DFT results

formula	symmetry	system	functional	remark	result	experimental value
HfSi	Cmmm, No. 65	-	r²SCAN+rVV10	-	density of states within about 0.2 eV of the Fermi energy 0.424 states/eV per atom; mean carrier speed at the Fermi energy 5.426 10⁵ m/s	-
MnGeSe3	Cmcm, No. 63	-	DFT (PBEsol)	-	density of states within about 0.2 eV of the Fermi energy 0.442 states/eV per atom; degree of spin polarisation around EF 59.56 %; E_MAE (easy axis > 0) 0.006 meV/atom; magnetocrystalline anisotropy energy density (positive for an easy axis) 0.048 MJ/m³; orbital magnetic moment of the most magnetic element 0.031 μ_B	-
TiCaSe3	Pm-3m, No. 221	-	DFT (r2SCAN)	-	reflectivity at 589 nm 62.42 %; refractive index at 589 nm 2.062; optical constant k at λ = 589 nm 3.546; refractive index at 193 nm 1.618; optical constant k at λ = 193 nm 1.071	-
NbZnAgO4	I-4, No. 82	-1.5% equibiaxial strain in (001)	hybrid DFT (HSE06)	-	calculated min. direct gap 4.354 eV; E_strain 1.075 meV/atom; mean in-plane stress σ∥ (positive = tensile) -0.550 GPa	-
Au5MnSb	P4/mmm, No. 123	-	DFT (PBEsol)	-	incompressibility 122 GPa	-
ZrSc4N5	I4/m, No. 87	-	DFT (PBEsol)	-	volume 11.2 Å³/atom	-
Ga12Mo	Im-3, No. 204	-	DFT (PBEsol)	-	lowest optical phonon frequency at Γ (imaginary shown as negative) 78.23 cm-1	-
GaMn2Ta	P4/mmm, No. 123	+3.6% equibiaxial strain in (001)	PET-OMat-S (machine-learned potential)	-	volume 14.0 Å³/atom	-
Ni2GdGe2	I4/mmm, No. 139	-	PET-OMat-S (machine-learned potential)	-	formation energy -0.69 eV per atom	-
anatase (TiO2)	-	shear strain of +0.75% between the [001] and [110] directions	DFT (r2SCAN)	-	E_strain 0.106 meV/atom; shear stress σs 0.399 GPa	-
PdAg3Co12	P-6m2, No. 187	lattice parameters set to Co12Cu3Pd values	TASK	-	net magnetic moment μ 1.35 μB/atom	-
La5Y3Sb8	R-3m	+2.25% biaxial strain in the (0001) plane	DFT (r2SCAN)	-	volume 34.1 Å³/atom	-
Ni8Si	I4/mmm	-	DFT (r2SCAN)	-	volume 10.5 Å³/atom	-
Ca3Al3Ge2NbO14	P321, No. 150	-	MACE-MPA-0 (machine-learned potential)	-	single-crystal elastic constant C44 39.11 GPa; Poisson's ratio (Voigt–Reuss–Hill average) 0.327; longitudinal wave velocity of the polycrystalline aggregate 6.310 km s⁻¹; aggregate shear-wave velocity VS 3.203 km s⁻¹; Debye temperature from elastic wave velocities 457.6 K	-
SnTi4S10	C2/m, No. 12	+1.2% equibiaxial strain in (001)	HSE06+D3	-	largest Ti–ligand distance in the first coordination shell 2.518 Å; (001) out-of-plane strain -0.753 %	-
TiS3	P21/m	+1.5% shear strain between [010] and [001]	HSE06+D3	-	calculated min. direct gap 1.078 eV; directionally averaged hole effective mass (harmonic mean) 0.636 m0; E_strain 0.147 meV/atom; shear stress σs 0.184 GPa	unstrained TiS3 (P21/m): band gap 0.9 eV (77 K, photocurrent spectroscopy), hole mass 0.37 m_e (along a, nano-ARPES)
In2SSe2	I41md	at 2 GPa	WC	-	calculated min. direct gap 1.390 eV	-
V2TaMn3	P4/mmm	-	MACE-MPA-0 (machine-learned potential)	without LO-TO splitting	top zone-centre optical mode 273 cm-1	-
Rh2MnGe4	P4/mmm, No. 123	-	DFT (PBEsol)	-	density of states within about 0.4 eV of the Fermi energy 0.567 states/eV per atom; highest phonon frequency at q = 0 for the cell used in the calculation 246.5 cm-1	-
VMo2Si2	P4/mbm, No. 127	-1.2% equibiaxial strain in (001)	DFT (PBEsol)	-	volume 13.6 Å³/atom	-
Ga5Al3Se5S3	P3m1	at 4.5 GPa	r²SCAN+D3(BJ)	-	directionally averaged hole effective mass (harmonic mean) 0.433 m0	-
chalcopyrite AlAgSe2	-	-	DFT (PBEsol)	-	volume 24.1 Å³/atom	volume 23.83 Å³/atom (diffraction)
AgAuK2Te2	C2/m, No. 12	-	PBEsol+D3(BJ)	-	formation energy -0.47 eV per atom	-
InAu3Ni	I4mm, No. 107	P = 20 GPa	DFT (r2SCAN)	-	volume 15.2 Å³/atom	-